First-principles data

We ran vdW-DF on cubic Ta (space group Fm-3m) and found that its volume is 19.1 Å³ per atom. Experimentally, Ta (P-421m) has a volume of 18.41 Å³/atom (diffraction). When a 2D sheet of PbSe is calculated with PET-OMAD-S (machine-learned potential), the mean in-plane Young's modulus of the sheet is 16.64 N/m. We ran PBE on hcp Y (space group P63/mmc) and found that its lowest optical phonon at the zone centre (negative if imaginary) is 83.85 cm⁻¹. We ran PBEsol on 4H-SiC (at 6 GPa) (remark: without LO-TO splitting) and found that its top optical phonon is 936 cm⁻¹. In experiments on SiC (3C (zinc blende), F-43m) at ambient pressure, the highest zone-centre phonon is 797.5 cm⁻¹ (292 K, FTIR reflectance). We ran PBE on ZnCuO2 (space group P4/mmm) (on the lattice of ZnCdO2) and found that its net moment is 0.00 μB per atom. We ran PBEsol on monoclinic Zr2PbBaO6 (space group Cm) (-0.75% isotropic strain within the (100) plane) and found that its energy relative to the unstrained cell is 1.450 meV/atom and its mean in-plane stress, positive in tension is -1.989 GPa. When monoclinic Sn4Ni3Co3TeS3 (space group Cm) (uniaxial strain ∥ [010]: -1.6%) is calculated with PET-OMAD-S (machine-learned potential), the volume is 15.9 Å³ per atom. When hexagonal Ir3LaGeSi (space group P6/mmm) is calculated with RPBE, the density of states within about 0.4 eV of the Fermi level is 0.286 states/eV per atom.